- Mo3WS4Se4, 2D sheet: revPBE (remark: doubtful) IP 5.80 eV
- InAlN2 (11-20) (R3m, rhombohedral), 6.6 Å thin film: DFT-LDA IP 5.53 eV
- CdHgS2 (11-20) (P3m1, trigonal), 4.2 Å thin film: DFT (PBE) IP 5.92 eV
- zinc-blende ZnS (F-43m), (110) surface, 11.4 Å film: DFT (PBE) IP 6.03 eV; vs observed: ionisation energy 7.5 eV ((110) face, photoemission)
- BiSbTe3, Se(Te) defect (next to 2 Bi and 1 Sb) in a sheet, substitution level 1/12: SCAN (remark: doubtful) IP 5.46 eV
- beta-HfNI, 2D sheet, number of layers: 1: DFT-LDA IP 5.22 eV
- Zn2STe (11-20) (R3m, rhombohedral), 8.1 Å thin film: DFT (PBEsol) IP 5.49 eV
- WMoS2Se2 (Cm, monoclinic), 2D sheet, number of layers: 1: HSE06@PBE IP 5.59 eV
- Ge3Sn (P3m1), (11-20) surface, 6.2 Å film, hydrogen-capped: WC IP 4.88 eV
- alpha-GeSe (Pnma), sheet, 2 layers: HSE06@PBE IP 4.80 eV; vs observed: GeSe (orthorhombic layered, Pnma): ionisation energy 5.48 eV (XPS)
- Li3LaCSe (11-20) (P3m1, trigonal), 6.1 Å thin film: DFT (PBEsol) IP 3.20 eV
- hexagonal-diamond Ge (10-10) (P63/mmc, hexagonal), 13.9 Å slab, dangling bonds saturated with H: HSE06 hybrid DFT IP 4.60 eV
- rutile TiO2 (100), 6.9 Å thin film: DFT (PBE) IP 7.81 eV; vs observed: TiO2 (P42/mnm): ionisation energy 8 eV ((110) face)
- tetradymite-type Bi2Se2Te, 2D sheet, 3L: HSE06@PBE IP 5.68 eV
- GeSb2SeTe3 (R3m), sheet, 1 layer: WC (remark: doubtful) IP 4.64 eV
- Ge2SSe (P21/m, monoclinic), 2D sheet, 4L: DFT (PBE) IP 4.68 eV; vs observed: Ge2SSe (alloy, Pnma): ionisation energy 5.6 eV (XPS)